DFT results

compound  space group  system  method  remark  result  measured
Sr2AsF  P3m1  -  r2SCAN meta-GGA  -  magnetic moment 0.00 μB/atom  -
double perovskite barium dysprosium niobate  -  -  r2SCANh  4f levels left out  computed least direct gap 4.37 eV  -
lithium aluminium sulfate  P-4  -  PBE0  -  formation energy -1.92 eV/atom  -
Tl3SbTeSe2  P2_1  -  r2SCAN+rVV10  -  density 7.64 g/cm³; energy above competing phases 13 meV/atom; cohesive energy 2.90 eV/atom  -
YMnSi  P4/nmm  -  r2SCAN meta-GGA  -  lead of the lowest order, collinear or not, over parallel spins 164 meV per magnetic atom  -
U2ReH6  Fm-3m  -  DFT (PBE)  -  computed band gap 0.00 eV  -
NaBaPO4  P3m1  -  HSE06 hybrid DFT  -  computed least direct gap 6.47 eV; density 4.26 g/cm³  NaBaPO4 (phase not stated): density = 4.27 g/cm³ (Eu-doped)
CsBrF  I4/mmm  -  HSE06 hybrid DFT  -  computed band gap 3.85 eV  -
Be2AlCl3F4  Fmmm  -  r2SCAN meta-GGA  -  magnetic moment 0.00 μB/atom  -
TlVO3  Cm  -  r2SCAN meta-GGA  -  density 6.21 g/cm³; energy above competing phases 43 meV/atom; cohesive energy 5.12 eV/atom  TlVO3 (Pbcm): density = 6.09 g/cm³ (290 K)
germanium diarsenide  P-3m1  -  r2SCAN meta-GGA  -  volume 19.5 Å³/atom  -
NiCrO4  Cmcm  -  r2SCAN+U  -  volume 11.6 Å³/atom  volume = 11.57 Å³/atom (diffraction)
Ba2Cd  I4/mmm  -  r2SCAN+rVV10  -  volume 45.9 Å³/atom  volume = 46.23 Å³/atom (diffraction)
Mn3Cr2S6  P-31m  -  r2SCAN+rVV10  -  volume 16.9 Å³/atom  -
RaAl2Se4  I422  -  r2SCAN+rVV10  -  formation energy -1.49 eV/atom  -
BaZnBiSb  I4/mmm  -  r2SCAN meta-GGA  -  density 7.04 g/cm³; energy above competing phases 7 meV/atom; cohesive energy 2.80 eV/atom; states at Fermi level 0.15 per eV per atom  -
K3CuMn2Te4  Cm  -  r2SCAN meta-GGA  -  largest altermagnetic splitting 0.42 eV; mean altermagnetic splitting 0.078 eV; lead of the best altermagnetic order over the best other 0.3 meV per magnetic atom  -
SrGe2Br6  R3  -  optB88-vdW  -  magnetic moment 0.00 μB/atom  -
TiSnSb  Fddd  -  r2SCAN meta-GGA  -  volume 21.9 Å³/atom  volume = 21.56 Å³/atom (diffraction)
RaBaPo2  R-3m  -  r2SCAN meta-GGA  -  mean linear thermal expansion at 300 K in the full quasi-harmonic approximation by r2SCAN 16.7 10⁻⁶/K; share of the positive part of the expansion at 300 K that modes with a negative Grüneisen parameter cancel, by r2SCAN 0.0 %  -
C2H5S2Cl9  P1  -  r2SCAN+D4  -  formation energy -0.30 eV/atom  -
ThSn2Te4  I-42d  -  r2SCAN+rVV10  -  computed band gap 0.87 eV  -
calcium magnesium nitride  P-3m1  -  r2SCAN+rVV10  -  computed band gap 2.78 eV  band gap = 3.2 eV (trigonal P-3m1, powder, 300 K, diffuse reflectance)
HfNF  I4/mmm  -  r2SCAN meta-GGA  -  density 7.70 g/cm³; cohesive energy 6.77 eV/atom  -
β-tin(II) tetraborate  -  -  r2SCAN meta-GGA  -  computed least direct gap 4.72 eV  -
Cs2NiHPO5  Ama2  -  a learned potential, on a structure that the potential relaxed and DFT didn't  -  volume by a learned potential, on a structure that it relaxed and DFT didn't 16.22 Å³ per atom; formation energy by a learned potential, on a structure that it relaxed and DFT didn't -2.008 eV per atom; energy above rivals by a learned potential, on a structure that it relaxed and DFT didn't 63 meV per atom  -
stannic selenide  I-42d  -  HSE06 hybrid DFT  -  volume 33.6 Å³/atom  SnSe2 (P-3m1): volume = 25.73 Å³/atom (diffraction)
Na2NiCo2S4  C2/m  -  r2SCAN+rVV10  -  computed band gap 0.60 eV  -
RbCuMn3S4  Cmme  -  r2SCAN meta-GGA  -  magnetic moment 0.00 μB/atom  -
Cs2TlScF6  I4/m  gap: HSE06, wavelength: 589, thickness: 500  r2SCAN with independent particles and HSE06's gap, at long wavelengths  -  long-wave refractive index by independent particles 1.61; long-wave birefringence by independent particles 0.001  -
BaMnO(BO3)  Pnma  -  r2SCAN+U+rVV10  the magnetic order is undecided  largest atomic moment 3.28 μB; magnetisation 0.53 T; lead of parallel spins over the best other order 0.0 meV per magnetic atom  -
Ba2PdTe  R-3m  -  r2SCAN+rVV10  -  magnetic moment 0.00 μB/atom  -